First-principles data

compound  symmetry  system  observed  functional  remark  result
Zn4SiO6  P3  carriers: electrons  -  full matrix elements in PBEsol, on HSE06's bands  -  μ_n computed using full matrix elements 91 cm² V⁻¹ s⁻¹
ScNi2CuBe2  Cmmm  -  -  DFT (r2SCAN)  -  net magnetization 0.0 μB/atom
Ca6Sn2NH  Fm-3m  temperature: 300  -  Boltzmann equation in r2SCAN  -  directionally averaged lattice thermal conductivity κ_L at room temperature from the r2SCAN phonon BTE 3.79 W m⁻¹ K⁻¹; lowest directional κ_L at room temperature (r2SCAN, phonon BTE) 3.79 W m⁻¹ K⁻¹; ratio of largest to smallest principal lattice thermal conductivity at room temperature from the phonon Boltzmann equation at the r²SCAN level 1.00; mean relative phonon linewidth at room temperature (BTE, r2SCAN) 2.17 %; coherence fraction κ_C/(κ_P + κ_C) at room temperature from r2SCAN BTE calculations 5.75 %
SrMoO4  P21/c  -  SrMoO4 (scheelite, I41/a): density = 4.662 g/cm³  r2SCAN+U  -  crystal density 4.40 g/cm3; energy above the lowest-energy combination of other phases 55 meV atom⁻¹
ilmenite TiSnO3  -  -  -  r2SCANh  -  static k value 20
Ti2NbMo3Ga2  C2  -  -  DFT (r2SCAN)  the magnetic order is undecided  largest site-resolved magnetic moment 0.22 μ_B; saturation magnetization 0.08 T; absolute spin polarisation at the Fermi level 3 %; energy of the lowest non-ferromagnetic order relative to the ferromagnetic state 4 meV per magnetic atom
Rb2Ba2FeNb3O12  R3m  -  -  r2SCAN+U  -  elastic shear modulus 68 GPa; Young's modulus E 173 GPa
Mo2SeS3  P3m1  -  Mo2SeS3 (alloy, P63/mmc): optical gap = 1.79 eV (1 layer, photoluminescence)  HSE06+D3  -  calculated electronic band gap 1.1 eV
ScCrBC  P63mc  -  -  DFT (r2SCAN)  -  largest site-resolved magnetic moment 0.63 μ_B; saturation magnetization 0.00 T; absolute spin polarisation at the Fermi level 0.00 %; energy of the lowest non-ferromagnetic order relative to the ferromagnetic state -9 meV per magnetic atom
Ba2Ag3InSn4  P-4m2  -  -  Eliashberg theory (on r2SCAN's linear response, with PBEsol's spin-orbit correction)  -  linear specific heat coefficient γ_el (r2SCAN, incl. any SOC correction) 17.00 mJ/(mol K²); anisotropic Eliashberg T_c (r2SCAN, with any spin-orbit correction) 1.8 K; electron-phonon coupling constant 0.69; superconducting T_c within the isotropic approximation to Eliashberg theory 1.6 K; intrinsic London penetration depth from r²SCAN, with any correction for spin-orbit coupling 63 nm; ξ_clean 325 nm
BaSe2  C2/c  temperature: 300  -  r2SCAN+rVV10  -  r2SCAN BTE lattice thermal conductivity along c at room temperature 1.89 W m⁻¹ K⁻¹
ZnNi2SeO6  R-3  -  -  r2SCAN+U  -  elastic shear modulus 60.4 GPa; Young's modulus E 158 GPa
La4MgPd  F-43m  -  -  DFT (PBEsol)  -  crystal density 6.26 g/cm3; energy above the lowest-energy combination of other phases 17 meV atom⁻¹; density of states at the Fermi level 1.09 per eV per atom
Cs2LaGaTe4  C2/m  -  -  DFT (r2SCAN)  -  cell volume per atom 45 Å³ per atom
Mg6Pd3Sn  C2/c  -  -  DFT (r2SCAN)  -  crystal density 5.17 g/cm3; energy above the lowest-energy combination of other phases 14 meV atom⁻¹; E_coh 3.09 eV/atom; density of states at the Fermi level 0.34 per eV per atom
AgAlSe2  Pna21  temperature: 300  -  r2SCAN+rVV10  -  highest principal lattice thermal conductivity (LTC) at room temperature from an r2SCAN phonon BTE calculation 0.69 W m⁻¹ K⁻¹; isotropic average of the lattice thermal conductivity tensor at room temperature without isotopic disorder (phonon Boltzmann equation, r2SCAN meta-GGA) 0.61 W m⁻¹ K⁻¹; four-phonon scattering fraction for heat-carrying modes at room temperature from the Boltzmann transport equation with r2SCAN 26.7 %; phonon MFP at 50% of cumulative κ_L at room temperature from the Boltzmann transport equation with r2SCAN 9.1 nm; a-axis lattice thermal conductivity at room temperature (r2SCAN, phonon BTE) 0.51 W m⁻¹ K⁻¹; lattice thermal conductivity along the b axis at room temperature (BTE, r2SCAN) 0.69 W m⁻¹ K⁻¹
LuSc3Mo4C8  R-3m  -  -  DFT (r2SCAN)  -  crystal density 7.26 g/cm3; energy above the lowest-energy combination of other phases 40 meV atom⁻¹; E_coh 6.64 eV/atom; density of states at the Fermi level 0.44 per eV per atom
TaMoN  P4/nmm  -  -  DFT (PBEsol)  -  300 K resistivity of 8-nm-wide square nanowires calculated with spin-orbit interaction 23.4 μΩ·cm
AgCl  P63/mmc  -  AgCl (Fm-3m): volume = 21.33 Å³/atom (diffraction)  DFT (r2SCAN)  -  cell volume per atom 25 Å³ per atom
Rb3Cu5Se5  P4/nmm  (0 0 1) slab  -  r2SCAN+rVV10  -  workfunction 1.8 eV
Li2Zr3N4  R-3m  -  -  DFT (r2SCAN)  -  crystal density 5.77 g/cm3; energy above the lowest-energy combination of other phases 14 meV atom⁻¹; E_coh 5.95 eV/atom; density of states at the Fermi level 0.23 per eV per atom
YBiZrO4Se  R3m  (11-20) slab  -  r2SCAN+rVV10  -  ionization energy 5.2 eV
L12 Cu3Zn  -  (1 1 0) slab  -  DFT (r2SCAN)  -  surface energy σ 1.7 J m⁻²
Rb4CuCdSnSb  Pmma  -  -  DFT (r2SCAN)  -  heat of formation -0.3 eV/atom
BePd2S3  I-4m2  temperature: 300  -  DFT (r2SCAN)  -  r2SCAN BTE lattice thermal conductivity along c at room temperature 20.26 W m⁻¹ K⁻¹; lattice thermal conductivity enhancement on isotopic purification at room temperature (r2SCAN) 9.3 %
MgAg3Ga2  Pmmn  -  -  DFT (r2SCAN)  -  cell volume per atom 17 Å³ per atom
La2ZnSb4  P-4m2  -  -  DFT (PBEsol)  -  bulk modulus 63 GPa
Zn4SeS3  P-43m  temperature: 300  -  Boltzmann equation in PET-MAD, on a structure that the potential relaxed and DFT didn't  -  isotropic average of the lattice thermal conductivity κ_l at room temperature from MLP-based BTE calculations 20.98 W m⁻¹ K⁻¹; MLIP-BTE lattice thermal conductivity κ_L in the best-conducting direction at room temperature 20.98 W m⁻¹ K⁻¹; MLIP-BTE phonon thermal conductivity at room temperature, minimised over all directions 20.98 W m⁻¹ K⁻¹; max/min LTC anisotropy at room temperature (MLIP-BTE) 1.00; average lattice thermal conductivity without isotope scattering at room temperature from the Boltzmann transport equation with a machine-learned interatomic potential 22.50 W m⁻¹ K⁻¹; mean relative phonon linewidth at room temperature (BTE, machine-learning potential) 1.60 %
Cr2TcO6  P42/mnm  -  -  r2SCAN+U  -  net magnetization 0.8 μB/atom
Heusler LiPd2Ga  -  (1 1 0) slab  -  DFT (r2SCAN)  -  surface energy σ 1.1 J m⁻²
In2GaN3  Cmc21  -  -  r2SCAN+rVV10 with the gap of HSE06, with independent particles  -  k_film(193 nm) 1.20; film refractive index at 193 nm 2.42
A15 Nb3Bi  -  -  -  DFT (PBEsol)  -  bulk modulus 174 GPa